Computed values

r²SCAN predicts that Ba2Pt4CuSb3 (space group P-4m2, #115) has a density of 10.65 g/cm³, an energy above competing phases of 27 meV/atom, a cohesive energy of 4.61 eV/atom and a states at Fermi level of 0.43 per eV per atom. r2SCAN+rVV10 predicts that AgCd3Pd(PO4)3 (space group C2/c, #15) has an energy of formation of -1.84 eV per atom. r²SCAN gives ordered TiGe0.5Si1.5 (space group C2, #5) a density of 4.84 g/cm³, an energy above competing phases of 67 meV/atom, a cohesive energy of 5.01 eV/atom and a states at Fermi level of 0.36 per eV per atom. r2SCAN+rVV10 predicts that LiSr4AsTe2Se (space group P6_3/mmc, #194) has a volume of 30.9 Å³ per atom. the free ion's multiplets predicts that CsNdTe2 (space group R-3m, #166) has a free f ion's effective moment at 300 K of 3.7 μB. r2SCAN+rVV10 predicts that Cs5BiWO3 (space group Cmc21) (remark: the magnetic order is undecided) has a largest atomic moment of 0.07 μB, a magnetisation of 0.02 T and a size of the spin polarisation at Fermi level of 56 %. Measurements on SrHfO3 (Pnma) find a band gap of 6.1 eV (film, spectroscopic ellipsometry). HSE gives orthorhombic strontium hafnium oxide (space group Pnma, #62) a calculated band gap of 5.85 eV. r²SCAN gives Sr3Si4Se (space group Pnma, #62) an energy of formation of -0.86 eV per atom. r²SCAN gives Li3Zn2Be2Al3S10 (space group P21) a density-of-states mass of the electrons of 0.44 mₑ, a density-of-states mass of the holes of 1.91 mₑ, an electrons' least distance to the next band, among the states near their edge of 0.33 eV, an electron mass in the lightest direction of 0.29 mₑ, an electron mass in the heaviest direction of 0.81 mₑ and a distance from the electrons' edge to the other spin's of 0.00 eV. r²SCAN predicts that Ir3Pt2Sn4Bi2 (space group P-3m1, #164) has a net moment of 0.00 μB per atom. r²SCAN predicts that LaO (lanthanum monoxide) (space group P3m1, #156) has an energy of formation of -3.04 eV per atom. r2SCAN+rVV10 predicts that Cs2GeCl4 (space group Pnma, #62) (spin-unpolarized) has a volume of 33.6 Å³ per atom. r2SCAN+rVV10 gives Sr3Yb2As3 (space group P6_3/mcm, #193) a volume of 28.2 Å³ per atom. r²SCAN predicts that a (001)-oriented CaThB4C4 surface (space group P4/mnc, #128) (remark: on (001), next to Th) has a barrier to splitting adsorbed CH4 in r2SCAN of 0.18 eV and a transition-state energy for splitting CH4 in r2SCAN of -0.08 eV. r²SCAN gives TiNi12Si3 (space group Im-3m, #229) a bulk modulus of 233 GPa. r²SCAN predicts that W42Tc6Si11 (space group P4mm, #99) has a bulk modulus of 293 GPa. r²SCAN gives FeCoAl2 (space group I4/mmm, #139) a bulk modulus of 157 GPa. HSE06+D3 predicts that CuSnI3 (space group R-3) has a volume of 34.2 Å³ per atom. r2SCAN+U gives Li6BaHf2Ti6O20 (space group R-3, #148) a net moment of 0.00 μB per atom. r²SCAN predicts that Be2Si4C5 (space group P4_2/nmc, #137) has an energy of formation of -0.20 eV per atom. HSE gives Rb2Sn2O3 (space group R-3m, #166) a calculated band gap of 1.79 eV. r²SCAN gives LaMg10Ag2 (space group Fmmm, #69) a shear modulus of 27 GPa and a Young's modulus of 67 GPa. In experiments on Zn3N2 (cubic anti-bixbyite, Ia-3), the band gap is 1.15 eV (film, optical transmittance and reflectance). HSE gives Zn3N2 (trizinc dinitride) (space group P-3m1, #164) a calculated band gap of 0.17 eV. r²SCAN predicts that Ba2Ir5Ga2 (space group R-3m, #166) has a bulk modulus of 149 GPa. HSE predicts that CuGaSiSe4 (space group I-4, #82) has a calculated band gap of 1.67 eV. HSE predicts that Mg2CdAs2 (space group P63mc) has a calculated least direct gap of 0.84 eV and a calculated band gap with spin-orbit coupling of 0.73 eV. r2SCAN+U gives a (105)-oriented Cu2MgO4 surface (space group I4_1/amd, #141) (remark: may be polar) a surface energy of 1.04 J/m². HSE predicts that anti-K2NiF4-type Sr4P2O has a calculated band gap of 1.93 eV. r2SCAN+rVV10 predicts that Cs8PdI6 (space group Pm-3m, #221) has a net moment of 0.00 μB per atom. r2SCAN+U predicts that Ba3CoTa2O9 (space group P-3m1) has a density of 7.87 g/cm³ and an energy above competing phases of -62 meV/atom. In experiments on Ga2O3 (C2/m), the Young's modulus is 209.3 GPa (single crystal, resonant ultrasound spectroscopy). In experiments on Ga2O3 (β, C2/m), the shear modulus is 88 GPa (298 K, Voigt average of measured single-crystal stiffnesses). r²SCAN gives Ga2O3 (gallium sesquioxide) (space group P6_3/mmc, #194) a shear modulus of 85 GPa and a Young's modulus of 225 GPa. r²SCAN predicts that the (100) surface of Mn5Co6Si (space group Immm) has a surface energy of 2.44 J/m².